ordered Sr0.5Ca0.5WO4 [I-4, no. 82] | LDA | calculated direct gap Eg,dir: 4.278 eV
beta-MoGe2 [I4/mmm], -0.8% uniaxial strain along [110] | TM | atomic volume: 14.8 Å³/atom [measured: unstrained MoGe2 (Pnma): volume = 15.65 Å³/atom (diffraction)]
Pt3AuSb8 [R-3] | PBEsol | ΔHf: -0.40 eV per atom
Ta3B4 [Immm], -1.2% biaxial strain in the (001) plane | SCAN+rVV10 | atomic volume: 10.0 Å³/atom [measured: unstrained Ta3B4 (Immm): volume = 10.30 Å³/atom (diffraction)]
phenanthrene (C14H10), P = 1 GPa | HSE06+D3 | longest H–X distance (X = first-shell neighbor): 1.084 Å | volume change: -7.338 %
Ba3N2 (barium nitride) [C2/m, no. 12] | PBEsol | density of electronic states g(E) within roughly 0.4 eV on either side of the Fermi level: 0.519 states/eV per atom
Sb2O3 (antimony trioxide) [C2/m, no. 12] | OFR2 (remark: doubtful: it includes the strain energy of another functional's geometry) | ΔHf: -1.17 eV per atom [measured: Sb4O6 (senarmontite, cubic, Fd-3m): formation enthalpy = -336.8 kcal/mol, or -1.461 eV/atom (298 K)]
C4Br2F6Te [C2/c, no. 15] | HSE06+D3(BJ) (remark: doubtful) | electron effective mass m*: 3.54 m₀
scheelite-type BaWO4 [I41/a], -2.4% uniaxial strain along [001] | GW (G0W0 from r²SCAN) | calculated direct gap Eg,dir: 7.241 eV
MgPbZnSe3 [P3m1] | r2SCAN | crystal density: 6.513 g/cm^3 | nearest-neighbor distance averaged over all atoms: 2.771 Å | a-axis length: 3.970 Å | lattice parameter c: 9.973 Å | average distance from the Pb site to its 6 nearest neighbors: 3.045 Å
KOsOCl4 [C2/m, no. 12], -0.8% axial strain in the [010] direction | rev-vdW-DF2 | atomic volume: 22.0 Å³/atom
Ir7Co [Fm-3m] | r2SCAN | bulk modulus: 350 GPa